formula	space group	system	functional	remark	result	experiment
MgCdAl4O8	F-43m	-	SevenNet-l3i5 (machine-learned potential)	-	ΔH_f -2.69 eV per atom	-
Mo2NbN3	P-6	+1.5% uniaxial strain along [0001]	LDA+SOC	-	DOS within ~0.2 eV of E_F 0.798 states/eV per atom	-
Na6O2BrI	P4/mmm	+1% biaxial strain in the (100) plane	GW (G0W0 from PBE)	-	theoretical band gap 3.17 eV	-
wurtzite ZnS	-	-	SCAN	-	CBM effective mass 0.20 mₑ	electron mass = 0.28 m_e (experimental value quoted from Madelung's 1992 compilation)
AsTaF8	Cmmm	at 1.5 GPa	PBE+D3(BJ)	doubtful: the result may have an error that comes from the set-up or the analysis	CBM effective mass 1.27 mₑ	-
Hf2CN	Fd-3m	-	LAK	doubtful: it includes the strain energy of another functional's geometry	ΔH_f -1.52 eV per atom	-
tetragonal WO3	P4/ncc	at 2 GPa	PBEsol	-	mean atomic volume 13.2 Å³/atom	WO3 (P4/ncc) at ambient pressure: volume = 13.74 Å³/atom (diffraction)
InAlO3	Pm-3m	-	optB86b-vdW	-	mean atomic volume 10.1 Å³/atom	-
ZrHfO4	P-4m2	+2% biaxial strain in the (001) plane	HSE06@PBE	-	theoretical smallest valence-to-conduction band gap at the same k-point 5.984 eV	-
double perovskite Ba2FeMoO6	Fm-3m	-	RPBE	-	net magnetization 0.40 μB per atom	saturation moment per atom = 0.36 μB (powder, SQUID magnetometry)
CsSbP2O8	P-3	+0.8% uniaxial strain along [0001]	PBEsol	-	direction-averaged hole mass m_h (harmonic mean) 2.360 mₑ; strain energy 0.001 meV per atom; σ_uniaxial (tensile > 0) 0.268 GPa	-
SnSiO4	P2	-	PBE	-	direction-averaged hole mass m_h (harmonic mean) 4.746 mₑ	-
RbNaCuBr4	I-4m2	-	LDA	-	net magnetization 0.00 μB per atom	-
Hf3Zr2N5	R-3m	-	MACE-MPA-0 (machine-learned potential)	-	ΔH_f -1.80 eV per atom	-
YLuO3	P21/m	-	MACE-MPA-0+D3(BJ) (machine-learned potential)	-	bulk modulus B 160 GPa	-
4H-SiC	P63mc	+3% biaxial strain in the (0001) plane	PBE	-	softest optical mode frequency at q = 0 (negative if unstable) 190.2 cm^-1; direction-averaged optical dielectric constant 7.293	unstrained SiC (4H, P63mc): electronic permittivity = 6.78 (along c)
Pb4S3Te	Cc	P1 order with 42% unlike pairs	PET-OMAD-S (machine-learned potential)	-	E − E(C2/m ordering) -0.066 meV per atom	-
AlB2-type NbB2	-	-	SCAN	-	mean atomic volume 9.3 Å³/atom	-
Nb2WMoS8	Pmm2	-	optB88-vdW	-	theoretical band gap 0.00 eV	-
CdHgSbCl	P3m1	-	PBE	-	DOS within ~0.2 eV of E_F 0.229 states/eV per atom; average electron speed at the Fermi level 3.649 10⁵ m/s	-
Al4TeSeS2	P3m1	+0.5% biaxial strain in the (0001) plane	r2SCAN+D3(BJ)	-	strain energy 0.448 meV per atom; mean in-plane normal stress in the tension-positive convention 0.602 GPa	-
CdF2	P6222	-	GLLB-SC	-	direction-averaged hole mass m_h (harmonic mean) 1.861 mₑ	-
Pb2TiRuO6	I4/m	-	r2SCAN	-	mean atomic volume 12.2 Å³/atom	-
SrTiO3	Amm2	-	PBE	-	largest Sr–ligand distance in the first coordination shell 2.929 Å	-